{"compound": "monoclinic WZrS2Te2", "space_group": "No. 6", "system": "under uniaxial strain of +2.4% in the [010] direction", "method": "PBE+D3(BJ)", "lattice constant a [Å]": 6.134, "lattice constant b [Å]": 3.484, "lattice constant c [Å]": 13.41, "density [g/cm³]": 6.939, "mean distance to the nearest neighbour [Å]": 2.587, "shortest distance from Zr to its first shell of neighbours [Å]": 2.479}
{"compound": "monoclinic ordered W0.25Mo0.75S0.75Te1.25", "space_group": "No. 6", "method": "DFT-r2SCAN", "remark": "doubtful: it includes the strain energy of another functional's geometry", "formation energy [eV per atom]": -0.48}
{"compound": "trigonal ordered Cd0.5Hg0.5Te", "space_group": "No. 156", "system": "under uniaxial strain of -2% in the [11-20] direction", "method": "DFT-r2SCAN", "remark": "without LO-TO splitting", "highest zone-center phonon [cm⁻¹]": 142}
{"compound": "hexagonal zinc sulfide", "space_group": "No. 194", "method": "PBE+D4", "remark": "doubtful: it includes the strain energy of another functional's geometry", "energy relative to the P63mc (form 1) structure [meV/atom]": 281.9}
{"compound": "monoclinic ordered Hf0.5Ti0.5O2", "space_group": "No. 4", "expt.": "HfTiO4 (orthorhombic alpha-PbO2 type, disordered, Pbcn): formation enthalpy = -2034 kJ/mol (powder, 298 K, oxide-melt solution calorimetry with tabulated oxide enthalpies)", "method": "DFT-PBEsol", "formation energy [eV per atom]": -3.35}
{"compound": "trigonal YSc5N6", "space_group": "No. 164", "system": "-1.2% isotropic strain within the (0001) plane", "method": "PET-OMAD-S (machine-learned potential)", "volume [Å³ per atom]": 11.4}
{"compound": "monoclinic aluminum sulfide", "space_group": "No. 9", "system": "-3% isotropic strain within the (001) plane", "method": "DFT-PBEsol", "electron effective mass [electron masses]": 0.46}
{"compound": "cubic WV2", "space_group": "No. 227", "method": "DFT-PBE", "density of states within about 0.2 eV of the Fermi level [states/eV per atom]": 0.550, "shear modulus (Hill average) [GPa]": 95.76, "Young's modulus (Hill average) [GPa]": 252.7, "elastic constant C11 [GPa]": 368.4, "elastic constant C12 [GPa]": 165.7, "elastic constant C44 [GPa]": 92.18}
{"compound": "trigonal VSn4S9Se", "space_group": "No. 156", "system": "-1.2% isotropic strain within the (0001) plane", "method": "DFT-PBEsol", "density of states within about 0.4 eV of the Fermi level [states/eV per atom]": 0.177, "spin polarisation near the Fermi level [%]": 75.41, "largest spin moment on one atom [μB]": 1.155}
{"compound": "rhombohedral HfZr2WI12", "space_group": "No. 166", "method": "DFT (LDA)", "volume [Å³ per atom]": 42.6}
{"compound": "rhombohedral ordered LiTa0.5Nb0.5O3", "space_group": "No. 146", "system": "R3 atomic arrangement with 50% mixed pairs", "method": "DFT (LDA)", "density [g/cm³]": 5.615, "mean distance to the nearest neighbour [Å]": 1.881, "lattice constant a [Å]": 5.175, "lattice constant c [Å]": 29.35}
{"compound": "monoclinic H2CdO2", "space_group": "No. 8", "expt.": "density = 4814 kg/m³, or 4.814 g/cm³ (γ, 293 K), b = 10.223 Å (X-ray diffraction, on the paper's own axes)", "method": "PBE+D3(BJ)", "density [g/cm³]": 4.814, "mean distance to the nearest neighbour [Å]": 1.242, "lattice constant a [Å]": 6.614, "lattice constant b [Å]": 10.18, "lattice constant c [Å]": 3.463, "β of the conventional cell [°]": 119.9}
{"compound": "orthorhombic ordered AlP0.75As0.25", "space_group": "No. 38", "system": "-2.4% isotropic strain within the (001) plane", "method": "DFT (LDA)", "longest distance from As to its first shell of neighbours [Å]": 2.401, "strain normal to the (001) plane [%]": 2.417}
{"compound": "Nb4AlC3 MAX phase", "method": "DFT-PBE", "formation energy [eV per atom]": -0.63}
{"compound": "LaYSc2O6", "space_group": "P-3m1", "method": "DFT (LDA)", "volume [Å³ per atom]": 13.7}
{"compound": "Ga4P2AsSb", "space_group": "Pmm2", "method": "SevenNet-0+D3(BJ) (machine-learned potential)", "elastic Debye temperature [K]": 268.1}
{"compound": "gallium germanium telluride", "system": "2D form", "method": "DFT-PBE", "electron affinity [eV]": 4.29}
{"compound": "omega-phase titanium", "system": "+3% isotropic strain within the (10-10) plane", "expt.": "unstrained Ti (P63/mmc): volume = 17.66 Å³/atom (diffraction)", "method": "DFT (LDA)", "volume [Å³ per atom]": 16.4}
{"compound": "4H-silicon carbide", "space_group": "No. 186", "system": "+2.4% isotropic strain within the (0001) plane", "expt.": "unstrained SiC (4H, P63mc): band gap = 3.3 eV (indirect)", "method": "GW (G0W0@PBE)", "calculated band gap [eV]": 2.87}
{"compound": "tetragonal iron(II) sulfide", "space_group": "No. 129", "system": "+1.6% isotropic strain within the (001) plane", "method": "PBE+D3(BJ)", "strain normal to the (001) plane [%]": -2.089}
{"compound": "PdFe", "space_group": "Pm-3m", "method": "EAM (force field)", "remark": "not the ground state", "volume [Å³ per atom]": 13.1}
{"compound": "Ta3WMo2", "space_group": "Amm2", "system": "-1.5% uniaxial strain along [010]", "method": "DFT-r2SCAN", "lattice constant a [Å]": 3.215, "lattice constant b [Å]": 4.569, "lattice constant c [Å]": 13.60, "density [g/cm³]": 15.27, "mean distance to the nearest neighbour [Å]": 2.742, "shortest distance from W to its first shell of neighbours [Å]": 2.713}
{"compound": "orthorhombic WFe", "space_group": "No. 65", "method": "TPSS", "magnetic moment [μB per atom]": 0.00}
{"compound": "MgNiPCl", "space_group": "I-4m2", "method": "DFT-PBE", "density [g/cm³]": 3.461, "mean distance to the nearest neighbour [Å]": 2.427, "lattice constant a [Å]": 4.849, "lattice constant c [Å]": 12.20, "mean distance from the Ni site to its 5 nearest neighbours [Å]": 2.490}